Simulation summary

Co3S4 in Fd-3m by LAK => a-axis length 9.680 Å; vs experiment: a = 9.405 Å (X-ray powder diffraction)
pyrochlore Y2Ti2O7 by HSE06 => a-axis length 10.067 Å; vs experiment: a = 10.095 Å (pyrochlore, X-ray diffraction)
Tl-2212 (Tl2Ba2CaCu2O8) by AM05 => a-axis length 3.832 Å, unit-cell edge length c 29.932 Å; vs experiment: a = 3.85 Å
Eu3In2P4 in #58 by PBE+D3 => a-axis length 6.400 Å, unit-cell parameter b 15.789 Å, unit-cell edge length c 4.262 Å; vs experiment: a = 6.699, b = 16.097, c = 4.271 Å (90 K, diffraction, on the paper's own axes)
Ni2In-type MnPtGa by revPBE+D3 => a-axis length 4.295 Å, unit-cell edge length c 5.388 Å; vs experiment: a = 4.328, c = 5.576 Å (diffraction)
C15 HfV2 by optB88-vdW => a-axis length 7.278 Å; vs experiment: a = 7.4 Å (C15 Laves, 298 K)
beta-CdTeO3 in Pnma by revPBE+D3 => a-axis length 7.421 Å, unit-cell parameter b 14.542 Å, unit-cell edge length c 11.105 Å; vs experiment: a = 7.458, b = 14.522, c = 11.046 Å (293 K, diffraction, on the paper's own axes)
AlI3 in #14 by r²SCAN => a-axis length 9.840 Å, unit-cell parameter b 6.313 Å, unit-cell edge length c 12.245 Å, crystallographic angle β 108.06 deg
HfAu3 in Pmmn by optB86b-vdW => a-axis length 4.813 Å, unit-cell parameter b 6.056 Å, unit-cell edge length c 4.913 Å
NdAlGe in #109 by r²SCAN+D4 => a-axis length 4.252 Å, unit-cell edge length c 14.635 Å; vs experiment: a = 4.226, c = 14.604 Å (tetragonal LaPtSi type, 20 K, neutron powder diffraction)
ScAg2 in #139 by rev-vdW-DF2 => a-axis length 3.534 Å, unit-cell edge length c 8.875 Å; vs experiment: a = 3.519, c = 8.992 Å (MoSi2 type)
Co2B in #140 by LDA => a-axis length 4.862 Å, unit-cell edge length c 4.123 Å; vs experiment: a = 5.016, c = 4.22 Å (CuAl2 type, X-ray powder diffraction)
Ti2Ga in #194 by PBE => a-axis length 4.531 Å, unit-cell edge length c 5.466 Å; vs experiment: a = 4.51, c = 5.5 Å (B8_2)
LiN3 in #12 by LAK => a-axis length 5.546 Å, unit-cell parameter b 3.302 Å, unit-cell edge length c 4.843 Å, crystallographic angle β 104.64 deg; vs experiment: a = 5.627, b = 3.319, c = 4.979 Å (on the paper's own axes)
perovskite KCoF3 by revPBE+D3 => a-axis length 4.123 Å; vs experiment: a = 4.064 Å (cubic, single crystal, 195 K, X-ray Bond technique)
AuCu3-type TmIn3 by r²SCAN+D4 => a-axis length 4.557 Å; vs experiment: a = 4.561 Å (diffraction)
NdB4 in #127 by optB86b-vdW => a-axis length 7.226 Å, unit-cell edge length c 4.111 Å; vs experiment: a = 7.219, c = 4.102 Å (tetragonal)
chalcopyrite ZnSiP2 in I-42d by HSEsol => a-axis length 5.357 Å, unit-cell edge length c 10.408 Å; vs experiment: a = 5.4, c = 10.44 Å
Nb5Si3 in #140 by r²SCAN+D3 => a-axis length 6.554 Å, unit-cell edge length c 11.817 Å; vs experiment: a = 6.578, c = 11.906 Å (tetragonal, X-ray diffraction)
antifluorite Li2Te by HSE06+D3 => a-axis length 6.287 Å; vs experiment: a = 6.51 Å (cF12)
ThCr2Si2-type BaPd2As2 by rev-vdW-DF2 => a-axis length 4.509 Å, unit-cell edge length c 10.427 Å; vs experiment: a = 4.489, c = 10.322 Å (ThCr2Si2-type tetragonal, single crystal, 300 K, powder X-ray diffraction)
hexagonal WC in P-6m2 by LDA => a-axis length 2.884 Å, unit-cell edge length c 2.812 Å; vs experiment: a = 2.894, c = 2.83 Å (hexagonal)
tetragonal PbTiO3 in #99 by BLYP (remark: it relaxed far from the starting structure) => a-axis length 3.862 Å, unit-cell edge length c 5.040 Å; vs experiment: a = 3.904, c = 4.151 Å (tetragonal)
B3 BeS by AM05 => a-axis length 4.849 Å; vs experiment: a = 4.862 Å (zinc blende)